First-principles data

Compound	Space group	System	Theory	Remark	Result	experiment
Na2PtO3	Fddd	(001) biaxial strain, ε = -3%	LDA (VWN)	-	computed bandgap energy 1.39 eV	-
C15 TiCo2	Fd-3m	-1.5% uniaxial strain along [001]	EAM (force field)	-	average volume per atom 13.1 A^3/atom	unstrained TiCo2 (Fd-3m): volume 12.55 Å³/atom (diffraction)
Cd4Hg2SeS5	P3m1	(11-20) biaxial strain, ε = +4.5%	r²SCAN	-	energy difference ΔE with respect to the unstrained lattice 28.20 meV/atom; direction-averaged in-plane stress σip (positive for tension) 3.847 GPa	-
LaFe2AsN	Cmcm	(100) in-plane biaxial strain of +2%, no out-of-plane cell relaxation	MACE-MPA-0 (machine-learned potential)	-	energy difference ΔE with respect to the unstrained lattice 5.375 meV/atom; direction-averaged in-plane stress σip (positive for tension) 2.718 GPa	-
alpha-SnO	-	+2.4% uniaxial deformation along [001]	PBE+D3(BJ)	-	average volume per atom 17.8 A^3/atom	unstrained SnO (P4/nmm): volume 18.13 Å³/atom (296 K, diffraction)
Sn2SSe	P4/mmm	-1.6% uniaxial deformation along [100]	SevenNet-0 (machine-learned potential)	-	lowest zone-center optical phonon frequency (negative if imaginary) -120.8 1/cm	-
HfVN2	P-6m2	-	SevenNet-0 (machine-learned potential)	-	G_Hill 84.65 GPa; Hill-averaged Young's modulus 228.6 GPa; second-order elastic constant C11 358.7 GPa; second-order elastic constant C12 179.2 GPa; second-order elastic constant C13 179.2 GPa; second-order elastic constant C33 530.5 GPa	-
Ca2Cu6P5	I4/mmm	(001) biaxial strain, ε = -1%	PBE	-	average volume per atom 15.1 A^3/atom	-
Cu2Sb-type Mn2Sb	-	+3% uniaxial deformation along [001]	PBE	doubtful	energy difference ΔE with respect to the unstrained lattice 4.203 meV/atom	-
InGaAl2N4	Pm	-	PBE	-	reciprocal of the direction-averaged inverse hole effective mass 0.555 mₑ	-
RbCl	Fm-3m	fixed RbBr cell	PBEsol	-	static k value 8.2	unstrained RbCl (NaCl type, Fm-3m): static permittivity 5.2
TaTiCN	P4/mmm	-	r²SCAN	-	density 10.18 g/cc; mean NN distance 2.179 Å; length of lattice vector a 3.082 Å; lattice parameter c 4.376 Å; avg. NN distance at the Ti site (6 neighbors) 2.182 Å	-
HfGe2TiO8	C2/m	-	r²SCAN	-	reciprocal of the direction-averaged inverse hole effective mass 1.698 mₑ	-
Ba2BiNbO6	Amm2	-	HSE06@PBE	-	computed smallest direct gap 1.660 eV	Ba2BiNbO6 (double perovskite, R-3): smallest direct gap 3.24 eV (film, UV-vis transmission and reflection)
SrCaZr2O6	Pmm2	-	MACE-MPA-0 (machine-learned potential)	-	ΔHf -3.33 eV atom⁻¹	-
HfTiNi2Sn2	Pmn21	-	PBE	-	length of lattice vector a 4.272 Å; lattice parameter b 8.533 Å; lattice parameter c 6.049 Å; density 8.753 g/cc; mean NN distance 2.577 Å; shortest Hf–X distance (X in the first shell) 2.624 Å	-
hexagonal MoP	-	(10-10) biaxial strain, ε = -1%	SevenNet-l3i5 (machine-learned potential)	-	energy difference ΔE with respect to the unstrained lattice 2.938 meV/atom; direction-averaged in-plane stress σip (positive for tension) -3.228 GPa	-
GeSiO4	P-421m	(001) biaxial strain, ε = -1.2%	PET-OMat-S (machine-learned potential)	-	average volume per atom 8.7 A^3/atom	-
tetragonal perovskite BaTiO3	-	+2.4% uniaxial deformation along [001]	revPBE	-	average volume per atom 14.1 A^3/atom	unstrained BaTiO3 (P4mm): volume 12.81 Å³/atom (298 K, diffraction)
WMoS4	-	atomically thin sheet, uniaxial ε = +3.2% along the shortest lattice translation	revPBE	-	VBM depth below vacuum 5.66 eV	-
PbSnC2	P3m1	-	WC	-	computed bandgap energy 0.00 eV	-
chalcopyrite ZnSnAs2	-	-	PET-MAD-S 1.6 (machine-learned potential)	without LO-TO splitting	highest-frequency Γ mode without LO–TO splitting 236 1/cm	-
LaTaFe4Si4	C2/m	-	PBE	-	ΔHf -0.43 eV atom⁻¹	-
SnSi3O8	C2/m	+2% uniaxial deformation along [010]	PBEsol	doubtful: it includes the strain energy of another functional's geometry	energy difference ΔE with respect to the unstrained lattice 8.047 meV/atom	-
SrPbHf2O6	P4/nbm	-	PBEsol	-	density 9.168 g/cc; mean NN distance 2.176 Å; length of lattice vector a 5.724 Å; lattice parameter c 8.267 Å	-
CdZnO2	Cm	-0.5% uniaxial deformation along [010]	PET-MAD-S 1.6 (machine-learned potential)	-	average volume per atom 13.8 A^3/atom	-
SnSiC2	P3m1	-	LDA	-	ΔHf 0.45 eV atom⁻¹	-
BaSrTi2O6	P4/mmm	+2.4% uniaxial strain along [100], other dimensions held	r²SCAN	-	mean NN distance 2.148 Å; shortest Ba–X distance (X in the first shell) 2.795 Å; longest Ba–neighbour distance in the first coordination sphere 2.862 Å	-
rock-salt PbSe	Fm-3m	-	revPBE	-	B0 43 GPa	bulk modulus 48.5 GPa
ZnTlAlO4	R3m	-	SevenNet-l3i5+D3(BJ) (machine-learned potential)	-	B0 151 GPa	-
CaMgPt6O8	Pm-3	-	PBE	-	length of lattice vector a 5.820 Å; density 11.48 g/cc; mean NN distance 2.119 Å; shortest Ca–X distance (X in the first shell) 2.645 Å; longest Ca–neighbour distance in the first coordination sphere 2.645 Å	-
ZrO2	Pca21	+0.75% uniaxial strain along [001]	PBE	-	length of lattice vector a 5.317 Å; lattice parameter b 5.088 Å; lattice parameter c 5.167 Å; density 5.855 g/cc; mean NN distance 2.076 Å; shortest Zr–X distance (X in the first shell) 2.045 Å	ZrO2 (Pca21): a = 5.26, b = 5.068, c = 5.077 Å (diffraction, on the paper's own axes); unstrained ZrO2 (phase not stated): density 5.7 g/cm³ (298 K)